CaNb2O6 (C2/m), +1% biaxial strain in the (001) plane by DFT-PBEsol -> average volume per atom 13.8 Å³/atom; vs lab value: unstrained CaNb2O6 (Pbcn): volume 12.41 Å³/atom (diffraction)
VNbMo4 (No. 164) by OFR2 -> average volume per atom 15.4 Å³/atom
Sc2RuNi (No. 225) by TPSS -> average volume per atom 15.9 Å³/atom
NaAgGa2Te4 (No. 82), -1.5% biaxial strain in the (001) plane by DFT-PBEsol -> average volume per atom 31.5 Å³/atom
Al4CN2O (No. 121), at 9 GPa by DFT-PBEsol -> average volume per atom 10.4 Å³/atom
Nb4VCrC2N4 (No. 8), -3% biaxial strain in the (100) plane by DFT-PBEsol -> average volume per atom 9.6 Å³/atom
TaNbPd3 (No. 63) by HSE12s -> average volume per atom 15.8 Å³/atom
NbRuIrCo (No. 47), at 4.5 GPa by DFT-r2SCAN -> average volume per atom 13.6 Å³/atom
TiGeO4 (I-4m2), -1.2% biaxial strain in the (110) plane by SevenNet-l3i5 (machine-learned potential) -> average volume per atom 11.3 Å³/atom
SbInSe2Te (No. 8) by HSE06+D3(BJ) -> average volume per atom 26.5 Å³/atom
MoSi2-type Ti2Zn by LDA+SOC -> average volume per atom 15.1 Å³/atom
InGa4P3As2 (No. 160), at 1.5 GPa by GFN1-xTB (tight binding) -> average volume per atom 22.9 Å³/atom
KZrAsO5 (No. 15) by DFT-HSE06 -> average volume per atom 14.6 Å³/atom
Cd5S4Se (No. 160), at 4 GPa by DFT (LDA) -> average volume per atom 23.6 Å³/atom
Ta5Al (No. 65) by r2SCAN-L -> average volume per atom 17.8 Å³/atom
B2In2PAs3 (No. 8) by DFT-r2SCAN -> average volume per atom 20.0 Å³/atom
Ni2AgZn (No. 123), at 6 GPa by HISS -> average volume per atom 12.3 Å³/atom
RbLi2ScP2 (No. 164) by DFT-HSE06 -> average volume per atom 20.7 Å³/atom
CaHgSe2 (R-3m) by DFT-r2SCAN -> average volume per atom 25.3 Å³/atom
Au2Ge2BiSb (No. 6), -1% uniaxial strain along [001] by DFT-PBEsol -> average volume per atom 22.2 Å³/atom
YZn3Co2 (No. 65) by DFT-HSE06 -> average volume per atom 16.1 Å³/atom
Hf2NbMo3 (No. 166) by DFT-r2SCAN -> average volume per atom 18.4 Å³/atom
AlBN2 (No. 160), at 1.5 GPa by DFT (LDA) -> average volume per atom 7.9 Å³/atom
Hf3ZrMo6Cr2 (No. 160) by MACE-MPA-0 (machine-learned potential) -> average volume per atom 17.3 Å³/atom
NbCd3 (No. 221) by mBEEF -> average volume per atom 19.4 Å³/atom; vs lab value: volume 18.72 Å³/atom (diffraction)
AgSnSb (No. 216), +0.75% uniaxial strain along [001] by vdW-DF2 -> average volume per atom 30.5 Å³/atom
LaPtCuGa (No. 160) by SG4 -> average volume per atom 19.8 Å³/atom
KRbLaYTe2S2 (No. 10) by MACE-MPA-0 (machine-learned potential) -> average volume per atom 34.6 Å³/atom
TaW5 (No. 65) by DFT (LDA) -> average volume per atom 15.7 Å³/atom
Rb2TeCl4I2 (No. 87) by DFT-PBEsol -> average volume per atom 35.1 Å³/atom
TaB (Cmcm), +0.75% uniaxial strain along [001] by optB88-vdW -> average volume per atom 11.4 Å³/atom; vs lab value: unstrained TaB (Cmcm): volume 11.21 Å³/atom (diffraction)
HgSc2SeTe3 (No. 1) by DFT-r2SCAN -> average volume per atom 35.5 Å³/atom